ZnBe3Te4 in P-43m | HSE06 | computed direct band gap: 2.71 eV
ordered Rb₀.₅Na₀.₅IO₃ in P2₁/c | HSE06 | computed direct band gap: 5.42 eV
shcherbinaite (O₅V₂) | HSE06 | computed direct band gap: 3.63 eV [experimental value: smallest direct gap = 2.3 eV (powder, diffuse reflectance)]
KAsO2 in Pbcm | HSE06 | computed direct band gap: 5.15 eV
KCN in Pmmn | HSE06 | computed direct band gap: 7.14 eV
AlPS4 in I222 | HSE06 | computed direct band gap: 3.75 eV
AgNaSn₂Te₃ in R3m | HSE06 | computed direct band gap: 0.92 eV
PdSnZr in F4̄3m | HSE06 | computed direct band gap: 1.45 eV
CaHfO3 in Ima2 | HSE06 | computed direct band gap: 5.83 eV | crystallographic density Dx: 6.82 g/cm3 | energy above the lowest-energy combination of other phases: 63 meV atom⁻¹
Cs2NiF6 in Fm-3m | HSE06 | computed direct band gap: 4.71 eV
I₄Na₂Zn in I4̄2m | r2SCAN+rVV10 | computed direct band gap: 3.91 eV
LaP₅ in P2₁/m | r2SCAN | computed direct band gap: 0.93 eV
Ge2AsP3 in Pnma | r2SCANh | computed direct band gap: 1.69 eV | crystallographic density Dx: 3.72 g/cm3
CaCN2 in R-3m | HSE06 | computed direct band gap: 5.67 eV
GaSiS in R-3m | HSE06 | computed direct band gap: 1.85 eV
Sr3PbS4 in I4/mmm | HSE06 | computed direct band gap: 2.21 eV | computed band gap including spin-orbit coupling: 1.35 eV
AsRuSe in P2₁/c | HSE06 | computed direct band gap: 1.60 eV
Cu₂NaNbS₄ in P4̄2m | HSE06 | computed direct band gap: 3.06 eV
NNaSn in P6₃mc | HSE06 | computed direct band gap: 2.24 eV
BiCl₃FRb in Pmma | HSE06 | computed direct band gap: 4.32 eV
RbAuBrCl2 in C2/m | HSE06 | computed direct band gap: 1.22 eV
AlO₃Rh in R3̄ | r2SCAN | computed direct band gap: 1.90 eV
BiF3 in R-3 | HSE06 | computed direct band gap: 6.22 eV | computed band gap including spin-orbit coupling: 5.30 eV
matlockite (PbClF) in P4/nmm | HSE06 | computed direct band gap: 4.57 eV | crystallographic density Dx: 7.00 g/cm3 | energy above the lowest-energy combination of other phases: -30 meV atom⁻¹ [experimental value: band gap = 5.2 eV (single crystal, reflection spectroscopy), density = 7.05 g/cm³ (matlockite)]
BiCaNaS₂Se in Imm2 | HSE06 | computed direct band gap: 1.51 eV
chalcopyrite AgGaTe₂ | HSE06 | computed direct band gap: 1.24 eV [experimental value: band gap = 1.31 eV (chalcopyrite, 300 K, direct)]
SrMg4Sb2Te2 in P-3m1 | optB86b-vdW | computed direct band gap: 1.53 eV
CaHO₁₃P₃Pb₄ in P6₃ | HSE06 | computed direct band gap: 5.38 eV | computed band gap including spin-orbit coupling: 4.88 eV
Br₆Cs₂CuSc in Fm3̄m | HSE06 | computed direct band gap: 3.65 eV
CaMnAs2 in Imm2 | HSE06 | computed direct band gap: 0.65 eV
Ge₂I₂Te in P3̄m1 | r2SCAN+D4 | computed direct band gap: 1.34 eV
BCdLiS₃ in P1 | r2SCAN | computed direct band gap: 3.39 eV